| formula | space group | system | theory | remark | volume [Å³/atom] | experimental value |
|---|---|---|---|---|---|---|
| lead monoxide (PbO) | Imm2, #44 | - | r2SCAN meta-GGA | - | 20.0 | PbO (P4/nmm): volume = 19.83 Å³/atom (295 K, diffraction) |
| Fe4Nb | I4/mmm, #139 | - | TM | - | 12.5 | - |
| ScK2RbBr6 | R3, #146 | - | MACE-MPA-0 (machine-learned potential) | - | 39.7 | - |
| Zn3CaTe4 | P-4m2, #115 | - | MS-B86bl | - | 32.5 | - |
| Rh3Y2LaC6 | C2, #5 | - | HSE12+SOC | - | 13.8 | - |
| ZnPtRhHf | I-4m2, #119 | - | SOGGA11 | - | 16.0 | - |
| In5P4Sb | Imm2, #44 | -2.4% biaxial strain in the (100) plane | OFR2 | - | 26.2 | - |
| Al4In4NAs7 | R3m, #160 | - | PBE0 | - | 23.8 | - |
| Ti3NbRu4 | P4/mmm | - | r2SCAN meta-GGA | - | 14.7 | - |
| Rh7Ti | Fm-3m, #225 | +1% biaxial strain in the (001) plane | DFT (PBEsol) | - | 13.7 | - |
| Sn3Co2Mn | Cmmm, #65 | +2% biaxial strain in the (100) plane | PET-OMat-S (machine-learned potential) | - | 18.6 | - |
| GaRhIrTi | I-4m2, #119 | - | DFT (PBEsol) | - | 14.0 | - |
| Co3FeCa2Si2P2 | C2, #5 | +2.4% biaxial strain in the (001) plane | r2SCAN meta-GGA | - | 14.8 | - |
| orthorhombic copper germanium selenide | - | -1% biaxial strain in the (010) plane | HSE06 hybrid DFT | - | 21.6 | unstrained Cu2GeSe3 (Cc): volume = 21.48 Å³/atom (293 K, diffraction) |
| Cu4Ni | I4/m, #87 | +2.4% biaxial strain in the (001) plane | HSE06 hybrid DFT | - | 11.8 | - |
| Ti6InPb | Pm-3 | - | N12 | - | 17.7 | - |
| Sc3RuGa3Ge2 | P-62m | - | SevenNet-0 (machine-learned potential) | - | 17.3 | - |
| C15 V2Ta | - | -1.6% biaxial strain in the (111) plane | r2SCAN meta-GGA | - | 14.8 | unstrained V2Ta (Fd-3m): volume = 15.29 Å³/atom (diffraction) |
| GaInAg2Te4 | I-4, #82 | at 4 GPa | DFT (PBEsol) | - | 29.2 | - |
| InAl2N3 | I-4m2 | at 5 GPa | PET-OMat-S (machine-learned potential) | - | 11.9 | - |
| Hf2ZrTeS4Se | Cm | - | BEEF-vdW | - | 26.5 | - |
| MgMnAu3Sn | R3m | - | SevenNet-0 (machine-learned potential) | not the ground state | 19.6 | - |
| Ca2SrTe3 | P-3m1, #164 | - | PET-OMat-S+D3(BJ) (machine-learned potential) | - | 32.8 | - |
| Ga2AlN3 | P3m1 | +3% uniaxial strain along [0001] | vdW-DF3-opt1 | - | 11.4 | - |